Simulation summary

WC predicts that ordered Mo<sub>2</sub>In<sub>0.5</sub>Al<sub>0.5</sub>C [P-6m2, #187] has a density of states within about 0.2 eV of the Fermi energy of 0.574 states/eV per atom.
r²SCAN+rVV10 predicts that CoPdZrSi2 [F222] (remark: doubtful: it includes the strain energy of another functional's geometry) has a ΔE<sub>f</sub> of -0.76 eV per atom.
AM05 gives Mn2NiZnC [P4/mmm] (spins 120° spiral) a magnetic moment per atom of 0.00 Bohr magnetons per atom.
PET-OMat-S (machine-learned potential) gives YbAu<sub>2</sub> [Fd-3m, #227] a V/N of 20.7 Å^3/atom. Measurements on YbAu2 (I4/mmm) find a volume of 19.54 Å³/atom (diffraction).
MACE-MPA-0 (machine-learned potential) predicts that Co<sub>4</sub>Pd<sub>3</sub>Ru [Immm, #71] has a lowest optical phonon frequency at Γ (imaginary shown as negative) of 91.99 cm-1.
PBEsol gives Rh<sub>4</sub>NiCu [P3m1, #156] (uniaxial strain ε = -1.6% along [0001]) a density of states within about 0.2 eV of the Fermi energy of 1.502 states/eV per atom, a spin polarization around the Fermi energy of -4.29 %, a maximum atom-resolved spin moment of 0.698 μB, an E<sub>strain</sub> of 3.186 meV/atom and an applied uniaxial stress (σ > 0 for tension) of -4.978 GPa.
PBEsol predicts that Fe2Co3Pt2Ni [Amm2] has an a-axis length of 2.801 Å, a b lattice parameter of 5.552 Å, a length of lattice vector c of 12.28 Å, a density ρ of 12.82 g/cc and an average nearest-neighbor distance of 2.444 Å.
PET-OMAD-S (machine-learned potential) gives La<sub>2</sub>InO<sub>2</sub> [I4/mmm, #139] ((001) in-plane biaxial strain of +0.8%) an E<sub>strain</sub> of 1.282 meV/atom and an average in-plane stress (tensile positive) of 1.117 GPa.
HSE06+D3(BJ) predicts that C3H3IN2O3 [P21/m] (at 1.5 GPa) has a theoretical band gap E<sub>g</sub> of 3.67 eV.
PBEsol predicts that CrFe<sub>4</sub>Rh [F-43m, #216] (remark: doubtful) has an a-axis length of 6.509 Å, a density ρ of 9.111 g/cc, an average nearest-neighbor distance of 2.430 Å, a minimum first-shell coordination distance d<sub>min</sub> of Cr of 2.699 Å and a distance from chromium to the furthest atom in its first coordination sphere of 2.819 Å.
PET-OMAD-S (machine-learned potential) gives GeSi<sub>4</sub>C<sub>2</sub> [R3m, #160] a V/N of 14.3 Å^3/atom.
HSE06 predicts that SrCa<sub>2</sub>In<sub>2</sub>As<sub>4</sub> [P1, #1] (Cm ordered phase) has a theoretical band gap E<sub>g</sub> of 0.90 eV.